First-principles data

Nb<sub>3</sub>Ru<sub>4</sub>Ir in I4/mmm by r2SCAN meta-GGA => density 11.92 g/cm³, mean NN distance 2.680 Å, lattice parameter a 3.954 Å, c 15.60 Å, average Ir-site bond length (14 nearest neighbors) 2.928 Å
ScZrSn in I4mm by DFT (PBEsol) => density 6.511 g/cm³, mean NN distance 3.043 Å, lattice parameter a 3.720 Å, c 9.393 Å, average Sn-site bond length (12 nearest neighbors) 3.177 Å
ordered AuAlS<sub>0.5</sub>Se<sub>1.5</sub> in C2 by HSE06 hybrid DFT => density 6.252 g/cm³, mean NN distance 2.372 Å, lattice parameter a 12.07 Å, lattice constant b 6.008 Å, c 6.037 Å, conventional unit cell angle β 119.6 °
BaSr<sub>2</sub>ZnTe<sub>4</sub> in P2/m by r2SCAN meta-GGA => density 5.015 g/cm³, mean NN distance 3.146 Å, lattice parameter a 8.300 Å, lattice constant b 4.531 Å, c 8.388 Å, conventional unit cell angle β 111.2 °
BaCu<sub>2</sub>As<sub>2</sub> in P4/nmm by DFT (PBEsol) => density 7.186 g/cm³, mean NN distance 2.666 Å, lattice parameter a 4.378 Å, c 9.990 Å, mean radius of the first coordination shell around the arsenic site 2.514 Å
CsH2P in Cm by r2SCAN meta-GGA => density 3.058 g/cm³, mean NN distance 1.909 Å, lattice parameter a 5.924 Å, lattice constant b 6.109 Å, c 4.978 Å, conventional unit cell angle β 90.02 °
CsMgSbCl6 in P312 by r2SCAN meta-GGA => density 2.650 g/cm³, mean NN distance 2.644 Å, lattice parameter a 6.745 Å, c 7.821 Å, average Mg-site bond length (6 nearest neighbors) 2.520 Å
antiperovskite Sr<sub>3</sub>SnO in Pm-3m by r2SCAN meta-GGA => density 4.825 g/cm³, mean NN distance 2.790 Å, lattice parameter a 5.153 Å, mean separation ⟨d⟩ between strontium and its 2 closest neighbors 2.576 Å; vs observed: density 4.78 g/cm³ (perovskite type), a = 5.139 Å (cubic antiperovskite, single crystal, literature diffraction value)